crystal	symmetry	case	theory	remark	result	experimental value
CoMnLaGe2	No. 119	-	PBE	not the ground state; doubtful	formation energy -0.52 eV atom⁻¹	-
Li5In3O4	No. 8	-	PBEsol	-	⟨d⟩ from the Li site to its 2 NNs 1.865 Å	-
Pb2ScTaO6	Pmm2	-	LDA	doubtful: it includes the strain energy of another functional's geometry	formation energy -2.74 eV atom⁻¹	-
AgKO	No. 139	-	PBEsol	-	calculated band gap 1.54 eV	-
Mg2GeO2Te2	No. 8	-	PBEsol	-	formation energy -1.27 eV atom⁻¹	-
η2-CuAl	-	under uniaxial strain of -0.8% in the [100] direction	PBEsol	-	volume per atom 13.7 Å³ per atom	unstrained CuAl (C2/m): volume 14.03 Å³/atom (diffraction)
Zr4C3N	No. 221	-	PET-MAD-S 1.6 (machine-learned potential)	-	bulk elastic modulus 213 GPa	-
stannite-type ZnCu2GeTe4	-	under uniaxial strain of -1.5% in the [001] direction	PET-OMat-S (machine-learned potential)	-	volume per atom 27.9 Å³ per atom	-
NiPtTe2	No. 160	+0.5% (0001) biaxial strain	PBE	-	N(E) within ~0.2 eV of EF 0.528 states/eV per atom; average vF 6.866 10⁵ m/s	-
ordered Ta0.5Nb0.5O2	No. 65	-	PBE	-	N(E) within ~0.2 eV of EF 0.504 states/eV per atom	-
ordered InSe0.5S0.5	No. 164	+1% (0001) biaxial strain	MACE-MPA-0+D3(BJ) (machine-learned potential)	-	volume per atom 29.2 Å³ per atom	-
AlMn2C2	No. 65	-	MACE-MPA-0 (machine-learned potential)	doubtful: it relaxed to a cell whose proportions differ from the given one's by over 8%	lowest optical phonon frequency at Γ (imaginary shown as negative) -273.9 cm-1	-